hexagonal AgCu4In [P-6m2] was studied in DFT (PBEsol), where its theoretical energy gap equals 0.0 eV. Within PBE+D3, rhombohedral cadmium [R-3m] is found to have a theoretical energy gap of 0.0 eV. In the lab, Cd (P63/mmc) shows a band gap of 0 eV (a metal, no gap). ZrNF [F-43m] was studied in DFT (PBEsol), where its theoretical energy gap equals 3.2 eV. Within LAK, α-silicon nitride is found to have a theoretical energy gap of 5.7 eV. As measured, Si3N4 (P31c) has an optical gap of 5.6 eV (powder, diffuse reflectance edge). Within HSE06@PBE, rhombohedral CdHfSb2 [R3m] (P = 1 GPa) is found to have a theoretical energy gap of 1.0 eV. wurtzite boron nitride was studied in GW (G₀W₀@PBE), where its theoretical energy gap equals 6.7 eV. In experiments on BN (h-BN, P63/mmc), the band gap is 5.9 eV (approximate). trigonal Cd2AsCl [P3m1] was studied in DFT (PBE), where its theoretical energy gap equals 0.0 eV. Within HSE06@PBE, rhombohedral ordered In0.5Ga0.5AlO3 [R32] (ordered, space group R32, 100% unlike pairs) is found to have a theoretical energy gap of 4.6 eV. orthorhombic Ti4CN3 [Cmmm] (+2% (001) biaxial strain, out-of-plane dimension fixed) was studied in r2SCAN+rVV10, where its theoretical energy gap equals 0.0 eV. Be2Zn2STe3 [Cm] (+3% biaxial strain in the (001) plane) was studied in HSE06@PBE, where its theoretical energy gap equals 2.0 eV. tetragonal lead titanate [P4mm] was studied in HSE06 hybrid DFT, where its theoretical energy gap equals 3.2 eV. Within DFT-LDA, Zr5SiN8 [I-4] is found to have a theoretical energy gap of 1.5 eV.